When CaAgAl in Imma is calculated with r2SCAN meta-GGA, the mean atomic volume is 21.1 Å^3/atom.

When C8H5LiO4 in P21/c is calculated with r2SCAN+rVV10, the mean atomic volume is 9.2 Å^3/atom.

We ran r2SCAN+rVV10 on Br2Rb5Sb2 in No. 64 and found that its mean atomic volume is 41.1 Å^3/atom.

We ran r2SCAN meta-GGA on In4Pd15Zr in No. 123 and found that its mean atomic volume is 16.0 Å^3/atom.

When CrGaSe8Ti3 in No. 160 is calculated with r2SCAN meta-GGA, the mean atomic volume is 22.1 Å^3/atom.

When Al3Ca2GaZn4 in No. 115 is calculated with r2SCAN meta-GGA, the mean atomic volume is 19.1 Å^3/atom.

When Ba3Ca3Sr8 in No. 12 is calculated with r2SCAN meta-GGA, the mean atomic volume is 56.5 Å^3/atom.

When C14H11N3S in No. 5 is calculated with r2SCAN+rVV10, the mean atomic volume is 9.9 Å^3/atom.

When IrPS in No. 14 is calculated with r2SCAN meta-GGA, the mean atomic volume is 15.7 Å^3/atom.

When C17H19ClN2Ti in P-1 is calculated with r2SCAN+rVV10, the mean atomic volume is 9.5 Å^3/atom.

When Br2I2Rb2Sn in No. 139 is calculated with r2SCAN+rVV10, the mean atomic volume is 42.7 Å^3/atom.

We ran r2SCAN+U on Br6Ce2Na in No. 162 and found that its mean atomic volume is 36.2 Å^3/atom.

When FeSiTi in No. 38 is calculated with r2SCAN meta-GGA, the mean atomic volume is 13.2 Å^3/atom. In the lab, FeSiTi (Ima2) shows a volume of 13.23 Å³/atom (diffraction).

When MgO4TlV in No. 216 is calculated with r2SCAN meta-GGA, the mean atomic volume is 20.5 Å^3/atom.

We ran r2SCAN+U on Br4NpO2Rb2 in No. 12 and found that its mean atomic volume is 31.7 Å^3/atom.

When CuRuY2 in No. 123 is calculated with r2SCAN meta-GGA, the mean atomic volume is 20.3 Å^3/atom.

We ran r2SCAN meta-GGA on Li2Mg3PaSe6 in No. 12 and found that its mean atomic volume is 21.7 Å^3/atom.

We ran r2SCAN meta-GGA on potassium Kurrol's salt (KO3P) in No. 14 and found that its mean atomic volume is 16.2 Å^3/atom. When KO3P (Pnma) is measured, the volume is 17.11 Å³/atom (diffraction).

We ran r2SCAN meta-GGA on Ag4In2Zn in No. 12 and found that its mean atomic volume is 19.2 Å^3/atom.

We ran r2SCAN+U on CrIrO6Y in No. 163 and found that its mean atomic volume is 12.0 Å^3/atom.

When Ir5MnSc6 in No. 65 is calculated with r2SCAN meta-GGA, the mean atomic volume is 17.0 Å^3/atom.

When Br3GaInTl in No. 11 is calculated with r2SCAN+rVV10, the mean atomic volume is 31.3 Å^3/atom.

When CrBe2 in P63/mmc is calculated with r2SCAN meta-GGA, the mean atomic volume is 9.5 Å^3/atom.

When Al3CoY2 in No. 166 is calculated with r2SCAN meta-GGA, the mean atomic volume is 19.0 Å^3/atom.